DFT results

HSE06@PBE predicts that Ge3N4 (I-43d, no. 220) has a computed band gap Eg of 2.84 eV.

rigid-ion Morse (force field) predicts that monoclinic ZrO2 (P21/c) (+0.75% biaxial strain in the (001) plane) has a V/N of 11.9 Å³/atom. When unstrained ZrO2 (P21/c) is measured, the volume is 11.72 Å³/atom (diffraction).

DFT-PBEsol predicts that In3GaSb2As2 (Pmm2) has a density ρ of 5.606 g/cc, a mean nearest-neighbour distance of 2.644 Å, an a-axis length of 4.377 Å, a lattice parameter b of 4.395 Å, a cell length c of 12.43 Å and a mean bond length between the Sb site and its 4 nearest neighbours of 2.751 Å.

HSE03 gives GeSi2O6 (C2, no. 5) (uniaxial strain ∥ [100]: +2.4%, transverse dimensions constant) a computed band gap Eg of 6.31 eV.

LAK gives Al5YN6 (R32, no. 155) (remark: doubtful: it includes the strain energy of another functional's geometry) a formation energy per atom of -1.39 eV per atom.

DFT (LDA) predicts that NbMoSSe3 (P3m1) (+0.5% biaxial strain in the (0001) plane) has a computed band gap Eg of 0.00 eV.

DFT-r2SCAN predicts that NiCo6Fe7 (P2/m, no. 10) ((001) in-plane biaxial strain of +1%, no out-of-plane cell relaxation) has a magnetic moment per atom of 2.36 μB per atom.

DFT-PBE gives cubic Na3SbSe4 (remark: without LO-TO splitting) a maximum zone-center phonon frequency (no LO-TO splitting) of 243 cm-1.

DFT-PBE predicts that Al4GaInSb6 (P3m1, no. 156) (biaxially strained by +0.8% in the (0001) plane) has a strain energy Es of 1.201 meV/atom and a half-trace of the in-plane stress tensor (compression negative) of 0.791 GPa.

DFT (LDA) gives Pb3NSb (Pm-3m, no. 221) (remark: without LO-TO splitting) a maximum zone-center phonon frequency (no LO-TO splitting) of 83 cm-1.

DFT-HSE06 predicts that MnZnTe2 (Cm) has a magnetic moment per atom of 0.00 μB per atom.

DFT-HSE06 predicts that Sr2PbTi3O9 (P4/mmm) has a computed band gap Eg of 3.23 eV.